Simulation summary

1. GeSi₂O₆ (space group #5): MACE-MPA-0 (machine-learned potential) atomic volume 13.6 Å3/atom
2. C11b NbSi₂: GGA-PBE atomic volume 14.8 Å3/atom; vs expt.: NbSi2 (P6222): volume = 14.60 Å³/atom (diffraction)
3. GeSnSi2O8 (space group P3): SevenNet-0 (machine-learned potential) atomic volume 18.7 Å3/atom
4. ordered In₀.₆Ga₀.₄P (space group #160), uniaxial strain ∥ [112̄0]: +0.75%: GGA-PBEsol atomic volume 23.3 Å3/atom
5. SnTiBa₂O₆ (space group #25), +0.5% isotropic strain within the (010) plane: GGA-PBEsol atomic volume 13.5 Å3/atom
6. WC-type NbN (space group #187), under 4 GPa: PET-OMat-S (machine-learned potential) atomic volume 11.0 Å3/atom; vs expt.: NbN (P-6m2) at ambient pressure: volume = 10.44 Å³/atom (diffraction)
7. CuPt (space group #221): MEAM (force field) atomic volume 12.9 Å3/atom
8. NiRu2 (space group Immm): GGA-PBEsol atomic volume 12.4 Å3/atom
9. NiMnTe₂ (space group #164): SevenNet-0 (machine-learned potential) atomic volume 20.6 Å3/atom
10. antiperovskite Mn3PdN (space group Pm-3m): PET-OMat-S (machine-learned potential) (remark: not the ground state) atomic volume 12.2 Å3/atom; vs expt.: volume = 12.60 Å³/atom (diffraction)
11. SnNbO₄ (space group #65), under 6 GPa: SevenNet-0 (machine-learned potential) atomic volume 12.1 Å3/atom
12. Mn₂NiS₄ (space group #227): GGA-PBEsol atomic volume 14.9 Å3/atom
13. WCrN₂ (space group #25), uniaxial strain ∥ [010]: -2%: GGA-PBE atomic volume 9.2 Å3/atom
14. CuPt-ordered Ga2AsSb (space group R3m): PET-OMat-S (machine-learned potential) atomic volume 26.9 Å3/atom
15. ordered Cd₀.₂₅Zn₀.₇₅O (space group #6): GGA-PBE atomic volume 13.4 Å3/atom
16. ScAgMnO4 (space group Pmc21): PBE+U atomic volume 11.4 Å3/atom
17. ordered Sn₀.₁₂₅Si₀.₃₇₅Ge₀.₅ (space group #8): PET-MAD-S 1.6 (machine-learned potential) atomic volume 23.1 Å3/atom
18. rhombohedral perovskite CsGeBr₃: PET-OMAD-S (machine-learned potential) atomic volume 33.5 Å3/atom
19. TaNbCo3Cu3 (space group P-6m2): GGA-PBEsol atomic volume 12.2 Å3/atom
20. ordered Ge₀.₂₅Si₀.₇₅O₂ (space group #12), +0.75% isotropic strain within the (010) plane: rigid-ion Morse (force field) atomic volume 8.7 Å3/atom
21. CdS (space group #194): AM05 atomic volume 20.2 Å3/atom; vs expt.: CdS (F-43m): volume = 24.81 Å³/atom (diffraction)
22. ordered In₀.₇₅Al₀.₂₅P₀.₅Sb₀.₅ (space group #160), uniaxial strain ∥ [112̄0]: -1%: GGA-PBEsol atomic volume 28.4 Å3/atom
23. ordered Si₀.₅Ge₀.₅ (space group #156), under 4 GPa: GFN1-xTB (tight binding) atomic volume 22.0 Å3/atom
24. TaWO₄ (space group #187): vdW-DF-C09 atomic volume 11.7 Å3/atom